Fe2CoPt [I4/mmm] was studied in LDA+SOC, where its net moment equals 1.62 μB/atom.

Within DFT-PBEsol, ZrTiCoSi2 [I-4m2] is found to have a net moment of 0.20 μB/atom.

Within DFT-PBEsol, CoNi3Fe4 [R3m] is found to have a net moment of 1.63 μB/atom.

Within DFT (r2SCAN), Ba2PtCoSb2 [P-6m2] is found to have a net moment of 0.38 μB/atom.

VPtGa [Cmcm] (-1.5% strain applied along the [010] axis) was studied in DFT (r2SCAN), where its net moment equals 0.00 μB/atom.

RhNi6Cu5 [Immm] was studied in DFT-PBEsol, where its net moment equals 0.18 μB/atom.

Within DFT (r2SCAN), Mn6GaGe [P4/mmm] (remark: not the ground state; doubtful: it relaxed to a cell whose proportions differ from the given one's by over 8%) is found to have a net moment of 2.46 μB/atom.

Within DFT-PBEsol, HfFe2B2 [I4/mmm] is found to have a net moment of 0.00 μB/atom.

Within hybrid DFT (HSE06), LuV2O6 [C2/m] is found to have a net moment of 0.11 μB/atom.

Within hybrid DFT (HSE06), Ca3NiTiO6 [R-3c] is found to have a net moment of 0.18 μB/atom.

Within DFT-PBEsol, BaCaMnCoO5 [I4/mmm] (+1% strain applied along the [001] axis) is found to have a net moment of 0.52 μB/atom.

Co3FeSe4S4 [C2/m] was studied in hybrid DFT (HSE06), where its net moment equals 0.15 μB/atom.

Ta2MnCuPt12 [I4/mmm] (-1% biaxial strain in the (001) plane) was studied in DFT-PBEsol, where its net moment equals 0.28 μB/atom.

Mn3AlB4 [Pmmm] (biaxially strained by +2% in the (001) plane, cell otherwise fixed) was studied in DFT-PBEsol, where its net moment equals 0.28 μB/atom.

Within WC, MnRuZnGa [F-43m] (two-up, two-down spin sequence) is found to have a net moment of 0.00 μB/atom.

Within SCAN, CuCr2S4 [Fd-3m] (started as I41/amd) is found to have a net moment of 0.74 μB/atom. When CuCr2S4 (Fd-3m) is measured, the saturation moment per atom is 0.654 μB (normal spinel).

Within mBEEF, TiRhCoCu [Pmmm] is found to have a net moment of 0.22 μB/atom.

C20H16Br4FeS8Se8 [P-1] (-0.8% isotropic strain within the (010) plane) was studied in HSE06+D3(BJ), where its net moment equals 0.09 μB/atom.

VZrPt2S8 [P3m1] was studied in SCAN, where its net moment equals 0.09 μB/atom.

Within DFT (LDA), VRuCoGa [P4mm] is found to have a net moment of 0.00 μB/atom. When VRuCoGa (alloy, Pm-3m) is measured, the saturation moment per atom is 0.21 μB (5 K, VSM magnetisation isotherm up to 40 kOe).

Hf2Re3Fe [R-3m] (fixed Hf2Mn3Fe cell) was studied in DFT (r2SCAN), where its net moment equals 0.44 μB/atom.

Within DFT (r2SCAN), RhNi7 [Fm-3m] is found to have a net moment of 0.77 μB/atom.

Within DFT (LDA), FeAu [R-3m] is found to have a net moment of 1.44 μB/atom.

Within DFT-PBEsol, MoFe2Pt [I-4m2] (remark: doubtful) is found to have a net moment of 0.75 μB/atom.

Within DFT (r2SCAN), VCo2Al [P4/mmm] is found to have a net moment of 0.50 μB/atom. In experiments on VCo2Al (Fm-3m), the saturation moment per atom is 0.4875 μB.

UCo2 [Fd-3m] was studied in DFT-PBEsol, where its net moment equals 0.20 μB/atom.

Within DFT-PBEsol, TiFeAl [I4mm] is found to have a net moment of 0.28 μB/atom.

CaFeIrGe2 [C2] was studied in DFT (r2SCAN), where its net moment equals 0.50 μB/atom.

CdI2-type vanadium(IV) telluride (+1% strain applied along the [0001] axis) was studied in TM, where its net moment equals 0.36 μB/atom.

Within DFT (r2SCAN), MgMn4S3Se2 [R3m] (fixed MgCd4S3Se2 cell) is found to have a net moment of 2.00 μB/atom.

Within DFT (r2SCAN), MgMn2Zn3S2Se4 [Cm] (on the lattice of MgZn3Cd2S2Se4) is found to have a net moment of 0.83 μB/atom.

Within hybrid DFT (HSE06), FePt4Zn [P4/mmm] (-3% isotropic strain within the (001) plane) is found to have a net moment of 0.65 μB/atom.